First-principles data

InGaSe2, sheet, on the lattice of InGaS2 | GGA-PBE (remark: doubtful) | EA: 4.04 eV
VSe2 (P-3m1, #164) | PBE+D3(BJ) (remark: not the ground state) | density: 6.152 g/cm³ | nearest-neighbor distance averaged over all atoms: 2.471 Å | lattice parameter along the a axis: 3.299 Å | lattice parameter c: 5.981 Å | average of the 6 shortest interatomic distances from the V site: 2.471 Å; vs lab value: a = 3.359, c = 6.108 Å (octahedral coordination)
ScAlP2 (P3m1) | GGA-PBE | harmonic average of the effective mass of holes over crystal directions: 2.299 m0
LuH2 (Fm-3m), on the lattice of LaH2 | GGA-PBE | elastic stiffness coefficient c44: 21.29 GPa | isotropic Poisson ratio (VRH): -0.046 | polycrystalline longitudinal sound velocity: 2.647 km s⁻¹ | transverse sound velocity vt of the polycrystalline aggregate: 1.913 km s⁻¹ | Debye temperature (elastic): 249.0 K
CsCl-type InY | GGA-PBEsol | mean atomic volume: 25.4 Å3/atom; vs lab value: volume 27.65 Å³/atom (diffraction)
AgTlSe (Pnma, #62) | r²SCAN | bulk modulus K: 45 GPa
PbSiCSn (R3m), +2.25% shear strain between [1-100] and [0001] | DFT-LDA | density of states N(E) averaged over approximately EF ± 0.2 eV: 0.317 states/eV per atom | average vF: 9.067 10⁵ m/s | strain energy: -0.099 meV atom⁻¹ | shear stress τ: -0.056 GPa
ordered Sn0.25Ge0.75 (P-3m1, #164), +4.5% biaxial strain in the (0001) plane, other dimensions held | PET-OMAD-S (machine-learned potential) (remark: without LO-TO splitting) | ω_max(Γ): 243 1/cm
HfSSe, sheet | HSE (remark: doubtful) | IP: 6.10 eV
K2MnP2O7 (P-421m, #113) | PBE+U | lattice parameter along the a axis: 8.237 Å | lattice parameter c: 5.654 Å
CrNbCSi (R3m), +2% biaxial strain in the (0001) plane, other dimensions held | GGA-PBEsol | total magnetic moment per atom: 0.17 μB per atom
YRe2SiC (Cmcm, #63), +1.5% uniaxial strain along [100] | GGA-PBEsol | distance from C to its farthest first-shell neighbor: 1.929 Å | ⟨ε⊥⟩: -0.454 %
Cd4PTe2Br (Pmm2, #25), +2.4% uniaxial strain along [100] | HSE03 | theoretical band gap: 0.92 eV
CeOTe (P3m1, #156), +1.6% biaxial strain in the (11-20) plane | GGA-PBE | theoretical band gap: 0.00 eV
alpha-Ti (P63/mmc, #194), -0.8% biaxial strain in the (0001) plane | GGA-PBE | perpendicular strain ε⊥ along the (0001) normal: 0.632 %
Cr2PtSe2Te4 (P3m1, #156) | optB88-vdW (remark: doubtful: it includes the strain energy of another functional's geometry) | formation energy per atom: -0.26 eV atom⁻¹
Li3As (Fm-3m) | revPBE+D3(BJ) | theoretical direct band gap: 3.241 eV
InGa2AlO6 (R3), -1.5% uniaxial strain along [0001] | GGA-PBEsol | average electron effective mass: 0.26 m0
Cd2SeSO8 (Amm2, #38) | DFT-LDA (remark: doubtful: it includes the strain energy of another functional's geometry) | formation energy per atom: -1.25 eV atom⁻¹
PdTe2, two-dimensional (2D) nanosheet | r²SCAN | EA: 3.86 eV
ordered HfSe1.5Te0.5 (Pm, #6) | DFT-LDA | theoretical band gap: 0.00 eV
CoNi7SiGe7 (Cm), +2.25% biaxial strain in the (100) plane | DFT-LDA (remark: doubtful: the average over energy may be far from the value at the Fermi level itself, and can even change the other way) | density of states N(E) averaged over approximately EF ± 0.4 eV: 0.364 states/eV per atom
MoVAs3 (C2/m, #12) | GGA-PBE | formation energy per atom: -0.32 eV atom⁻¹
Ga3AlN4 (Cm), -1.2% uniaxial strain along [001] | GGA-PBEsol | distance from N to its farthest first-shell neighbor: 1.958 Å | ⟨ε⊥⟩: 0.297 %